Simulation summary

crystal; symmetry; observed; method; remark; highest zone-center phonon frequency [cm-1]
xenotime TbPO₄; -; "highest zone-centre phonon 1049 cm⁻¹ (zircon, single crystal, 298 K, highest Raman-active mode, B1g internal; 11 of 12 expected Raman modes observed, polarized Raman)"; DFT-PBEsol; without LO-TO splitting; 1035
rock-salt CaSe; Fm3̄m; highest zone-centre phonon 168 cm⁻¹ (single crystal, infrared reflection); r2SCAN0; without LO-TO splitting; 183
BiCu₃S₃; P2₁2₁2₁; BiCu3S3 (P212121): highest zone-centre phonon 331 cm⁻¹ (film, Raman); optB88-vdW; without LO-TO splitting; 335
delafossite CuGaO₂; R3̄m; highest zone-centre phonon 729 cm⁻¹ (rhombohedral delafossite, Raman spectroscopy); DFT-HSE06; without LO-TO splitting; 729